Simulation summary

[PBEsol] Ti₃PtSi₄ (Pm), +0.8% isotropic strain within the (001) plane: lattice constant a = 4.967 Å, lattice constant b = 3.747 Å, lattice constant c = 6.277 Å, density = 6.414 g/cm³, mean distance to the nearest neighbour = 2.479 Å, shortest distance from Si to its first shell of neighbours = 2.443 Å
[PBEsol] C₅Si (P3m1), -1.5% isotropic strain within the (0001) plane: lattice constant a = 2.674 Å, lattice constant c = 6.775 Å, density = 3.488 g/cm³, mean distance to the nearest neighbour = 1.579 Å, shortest distance from C to its first shell of neighbours = 1.522 Å, longest distance from C to its first shell of neighbours = 1.626 Å
[PBEsol] RbAu₃Se₂ (P3̄m1), +3.6% isotropic strain within the (0001) plane: lattice constant a = 6.229 Å, lattice constant c = 5.090 Å, density = 8.099 g/cm³, mean distance to the nearest neighbour = 2.657 Å, shortest distance from Se to its first shell of neighbours = 2.447 Å, longest distance from Se to its first shell of neighbours = 2.447 Å [measured: unstrained RbAu3Se2 (P-3m1): a = 6.112 Å (single crystal, single-crystal diffraction)]
[PBEsol] B2 NiMn (Pm3̄m), uniaxial [111] strain of -3%: lattice constant a = 2.859 Å, density = 8.081 g/cm³, mean distance to the nearest neighbour = 2.415 Å, shortest distance from Ni to its first shell of neighbours = 2.415 Å, longest distance from Ni to its first shell of neighbours = 2.496 Å, mean transverse strain = 0.674 % [measured: unstrained NiMn (Pm-3m): a = 2.98 Å (diffraction)]
[PBE] tetragonal perovskite SRO (I4/mcm), +2% isotropic strain within the (001) plane: lattice constant a = 5.665 Å, lattice constant c = 7.909 Å, density = 6.194 g/cm³, mean distance to the nearest neighbour = 2.121 Å, shortest distance from Ru to its first shell of neighbours = 1.977 Å, longest distance from Ru to its first shell of neighbours = 2.030 Å [measured: unstrained SrRuO3 (orthorhombic perovskite, Pnma): density 6518 kg/m³]
[r²SCAN] Sn₄GeSi₃ (Pmm2): lattice constant a = 4.238 Å, lattice constant b = 4.272 Å, lattice constant c = 12.13 Å, density = 4.776 g/cm³, mean distance to the nearest neighbour = 2.571 Å
[r²SCAN] magnesium germanium nitride (P3m1): lattice constant a = 3.209 Å, lattice constant c = 5.353 Å, density = 4.347 g/cm³, mean distance to the nearest neighbour = 1.873 Å, shortest distance from Mg to its first shell of neighbours = 1.984 Å, longest distance from Mg to its first shell of neighbours = 2.147 Å [measured: MgGeN2 (Pna21): density 4.41 g/cm³ (X-ray density, X-ray powder diffraction)]
[PBE] Fe₄Nb₄Si₇ (I4/mmm): lattice constant a = 12.63 Å, lattice constant c = 4.986 Å [measured: a = 12.652, c = 4.981 Å (Zr4Co4Ge7 type)]
[PBEsol] Cu3In2AlO6 (P-3m1): lattice constant a = 3.150 Å, lattice constant c = 17.34 Å, density = 6.056 g/cm³, mean distance to the nearest neighbour = 1.901 Å
[PBE] Ni4AgAuSn2 (P4/mmm), +0.75% biaxial strain in the (001) plane: lattice constant a = 4.407 Å, lattice constant c = 6.134 Å, density = 10.83 g/cm³, mean distance to the nearest neighbour = 2.683 Å, shortest distance from Ni to its first shell of neighbours = 2.680 Å, longest distance from Ni to its first shell of neighbours = 2.689 Å
[PBEsol] GaAlP₂ (P3m1), uniaxial [11̄00] strain of -1%: lattice constant a = 3.826 Å, lattice constant c = 6.348 Å, density = 3.252 g/cm³, mean distance to the nearest neighbour = 2.353 Å, shortest distance from Ga to its first shell of neighbours = 2.353 Å, longest distance from Ga to its first shell of neighbours = 2.365 Å
[PBE] Er₂Ti₆Fe₇In₁₅ (C2): lattice constant a = 13.06 Å, lattice constant b = 13.23 Å, lattice constant c = 9.223 Å, β of the conventional cell = 134.5 °
[PBEsol] MoGeC2 (P3m1): lattice constant a = 3.188 Å, lattice constant c = 11.14 Å, density = 6.522 g/cm³, mean distance to the nearest neighbour = 1.977 Å, shortest distance from Mo to its first shell of neighbours = 1.972 Å, longest distance from Mo to its first shell of neighbours = 2.078 Å
[r2SCAN+D3(BJ)] In₂Al₂N₃Sb (P3m1), -2% isotropic strain within the (0001) plane: lattice constant a = 3.147 Å, lattice constant c = 14.75 Å, density = 5.873 g/cm³, mean distance to the nearest neighbour = 2.058 Å, shortest distance from In to its first shell of neighbours = 2.052 Å, longest distance from In to its first shell of neighbours = 2.228 Å
[r²SCAN] TiMo₂SiC₄ (P3m1), P3m1 ordering, 40% unlike pairs: lattice constant a = 3.196 Å, lattice constant c = 11.08 Å, density = 5.353 g/cm³, mean distance to the nearest neighbour = 1.959 Å
[PBE] Ni2GeSi (Pmn21), +2% uniaxial strain along [100]: lattice constant a = 3.459 Å, lattice constant b = 5.292 Å, lattice constant c = 5.697 Å, density = 6.946 g/cm³, mean distance to the nearest neighbour = 2.323 Å, shortest distance from Ge to its first shell of neighbours = 2.366 Å
[PBE+D3(BJ)] WSSe (P3̄m1), uniaxial [112̄0] strain of -0.75%: lattice constant a = 3.213 Å, lattice constant c = 12.48 Å, density = 8.812 g/cm³, mean distance to the nearest neighbour = 2.449 Å, shortest distance from S to its first shell of neighbours = 2.409 Å, longest distance from S to its first shell of neighbours = 2.414 Å
[r²SCAN] LaLuAl₂O₆ (I4̄2m): lattice constant a = 5.257 Å, lattice constant c = 7.528 Å, density = 7.405 g/cm³, mean distance to the nearest neighbour = 1.991 Å, shortest distance from La to its first shell of neighbours = 2.481 Å, longest distance from La to its first shell of neighbours = 2.859 Å
[PBE] paraelectric CDP, -0.75% isotropic strain within the (001) plane: lattice constant a = 4.917 Å, lattice constant b = 6.403 Å, lattice constant c = 8.042 Å, density = 3.134 g/cm³, mean distance to the nearest neighbour = 1.484 Å, shortest distance from O to its first shell of neighbours = 1.025 Å [measured: CsH2PO4 (P21/m): a = 7.912, b = 6.383, c = 4.88 Å (X-ray diffraction, on the paper's own axes); unstrained CsH2PO4 (monoclinic, P21/m): density 3.2 g/cm³]
[r²SCAN] Ta₂NbN₃ (Imm2), -1.2% isotropic strain within the (001) plane: lattice constant a = 5.758 Å, lattice constant b = 8.924 Å, lattice constant c = 5.258 Å, density = 12.21 g/cm³, mean distance to the nearest neighbour = 2.073 Å, shortest distance from Ta to its first shell of neighbours = 2.030 Å
[PBE] CdMnO₂ (R3̄m), +1.2% isotropic strain within the (0001) plane: lattice constant a = 3.303 Å, lattice constant c = 15.86 Å, density = 6.625 g/cm³, mean distance to the nearest neighbour = 2.285 Å, shortest distance from Mn to its first shell of neighbours = 2.247 Å, longest distance from Mn to its first shell of neighbours = 2.247 Å
[PBEsol] Hf₃Ti₂NbN₆ (Amm2), uniaxial [100] strain of +4.5%: lattice constant a = 4.605 Å, lattice constant b = 4.379 Å, lattice constant c = 13.14 Å, density = 10.13 g/cm³, mean distance to the nearest neighbour = 2.135 Å, shortest distance from Ti to its first shell of neighbours = 2.121 Å
[PBE] HfVMn (Imma), uniaxial [001] strain of -2%: lattice constant a = 5.067 Å, lattice constant b = 5.178 Å, lattice constant c = 6.914 Å, density = 10.41 g/cm³, mean distance to the nearest neighbour = 2.623 Å, shortest distance from Hf to its first shell of neighbours = 2.861 Å
[rev-vdW-DF2] GeBiGaTe₄ (R3m), -1% isotropic strain within the (0001) plane: lattice constant a = 4.184 Å, lattice constant c = 40.70 Å, density = 6.956 g/cm³, mean distance to the nearest neighbour = 2.931 Å, shortest distance from Bi to its first shell of neighbours = 3.047 Å, longest distance from Bi to its first shell of neighbours = 3.267 Å
[PBEsol] K₂W₃O₉ (P3̄m1), uniaxial [112̄0] strain of -1%: lattice constant a = 5.488 Å, lattice constant c = 6.756 Å, density = 7.336 g/cm³, mean distance to the nearest neighbour = 2.046 Å, shortest distance from O to its first shell of neighbours = 1.925 Å, longest distance from O to its first shell of neighbours = 1.959 Å
[PBEsol] LuHf2Zr (Pmm2): lattice constant a = 3.219 Å, lattice constant b = 5.074 Å, lattice constant c = 5.597 Å, density = 11.32 g/cm³, mean distance to the nearest neighbour = 3.131 Å
[PBE] Li₂Be₂CTe (P4mm), at p = 20 GPa: lattice constant a = 3.225 Å, lattice constant c = 6.066 Å, density = 4.516 g/cm³, mean distance to the nearest neighbour = 2.014 Å, shortest distance from C to its first shell of neighbours = 1.756 Å, longest distance from C to its first shell of neighbours = 1.756 Å
[PBE] Ti₂ZrMoSi₄ (Pm), uniaxial [100] strain of +1.2%: lattice constant a = 5.121 Å, lattice constant b = 3.693 Å, lattice constant c = 6.557 Å, density = 5.295 g/cm³, mean distance to the nearest neighbour = 2.510 Å, shortest distance from Si to its first shell of neighbours = 2.404 Å
[PBE] NbSiC₂ (P3m1), +0.8% isotropic strain within the (0001) plane: lattice constant a = 3.248 Å, lattice constant c = 16.45 Å, density = 4.808 g/cm³, mean distance to the nearest neighbour = 1.975 Å, shortest distance from C to its first shell of neighbours = 1.898 Å, longest distance from C to its first shell of neighbours = 2.163 Å
[PBE] La₂YLuO₆ (Pm) (remark: doubtful): lattice constant a = 6.042 Å, lattice constant b = 3.857 Å, lattice constant c = 6.454 Å, mean distance to the nearest neighbour = 2.287 Å
[PBE] In₄As₃P (P4̄3m): lattice constant a = 6.132 Å, density = 5.150 g/cm³, mean distance to the nearest neighbour = 2.632 Å
[LDA] LaAlSi (I4₁md), +1.2% isotropic strain within the (001) plane: lattice constant a = 4.295 Å, lattice constant c = 14.44 Å, density = 4.838 g/cm³, mean distance to the nearest neighbour = 2.684 Å, shortest distance from La to its first shell of neighbours = 3.216 Å, longest distance from La to its first shell of neighbours = 3.271 Å [measured: unstrained LaAlSi (body-centered tetragonal, LaPtGe-type, I41md): a = 4.308, c = 14.662 Å (powder x-ray diffraction)]